Substitutional selenium on the sulfur site (next to 4 Ba and 2 La) in Ba₅La₃S₈ in #166 (1 in 16) was studied in SevenNet-l3i5 (machine-learned potential), where its energy of substitution equals 0.14 eV. Within optB88-vdW, Ca2Al7Ga in C222 (remark: doubtful: it includes the strain energy of another functional's geometry) is found to have a mixing energy relative to CaAl₄ and CaGa₄ in the I4/mmm structure of 6.135 meV per atom. A neutral Pd vacancy (next to 12 Pd) in Pd7Al in Fm-3m (32-atom cell, Al-rich) was studied in mBEEF (remark: doubtful: it includes the strain energy of another functional's geometry), where its formation energy equals 0.90 eV. Neutral nitrogen in an interstitial position in TiNbZn₂ in #123 (32-atom cell) was studied in r2SCAN+SOC, where its density of electronic states g(E) within roughly 0.4 eV on either side of the Fermi level equals 0.586 states/eV per atom. a Ta₃GeSi₅(001) slab in #5 (13.2 Å film) was studied in rev-vdW-DF2 (remark: doubtful: it includes the strain energy of another functional's geometry), where its surface energy equals 2.62 J/m^2. KTlCu2Cl4 in I222 was studied in r2SCAN meta-GGA, where its cell length a equals 7.449 Å, its lattice parameter b equals 7.454 Å, its lattice constant c equals 7.630 Å, its ρ equals 4.016 g/cc, its avg. NN distance r_NN equals 2.384 Å and its closest atom–atom distance equals 2.123 Å. Within rev-vdW-DF2, La₃Pt₉ZnB₂ in #164 is found to have a density of electronic states g(E) within roughly 0.4 eV on either side of the Fermi level of 0.237 states/eV per atom. Within optB88-vdW, Ba₆Ni₅O₁₅ in #155 is found to have a maximum spin magnetic moment on a single atom of 1.480 Bohr magnetons. a Mg₃La₃Pd₂In(101̄0) slab in #189 (13.0 Å film) was studied in HSE06 hybrid DFT, where its density of electronic states g(E) within roughly 0.2 eV on either side of the Fermi level equals 0.674 states/eV per atom. Within HSE06 hybrid DFT, a neutral vacant gold site in AgAuSn in #216 (24-atom cell) is found to have a density of electronic states g(E) within roughly 0.4 eV on either side of the Fermi level of 0.335 states/eV per atom. Within r2SCAN meta-GGA, a SrPtPdO₆(112̄0) slab in #149 (10.4 Å film) is found to have an E_vac − E_F of 6.51 eV. a W₃Mo₂Ni(010) slab in #38 (4.8 Å film) was studied in HSE06 hybrid DFT, where its density of electronic states g(E) within roughly 0.2 eV on either side of the Fermi level equals 0.754 states/eV per atom. Within HISS, a neutral gallium-on-gold antisite (8-fold site) in Au₈Ga₂Sb in #2 (33-atom cell) is found to have a density of electronic states g(E) within roughly 0.4 eV on either side of the Fermi level of 0.236 states/eV per atom. Within PET-OMat-S (machine-learned potential), substitutional silicon on the carbon site (site 2 of 2) in ordered Hf₀.₅Ti₃.₅CN in #25 (1 in 8) is found to have an energy of substitution of 2.52 eV. Within HISS+SOC, the (100) surface of Pb2SeTe in I41/amd (12.6 Å film) is found to have a calculated band gap of 1.08 eV. Experiment gives bulk PbSe0.5Te0.5 (alloy, Fm-3m) a band gap of 0.3 eV (300 K, optical gap). Within HSE06 hybrid DFT, Cs₃K₂AgSb₂ in #166 is found to have a calculated largest E_g near the Fermi energy of 1.573 eV and a calculated HOMO-LUMO gap of 1.573 eV.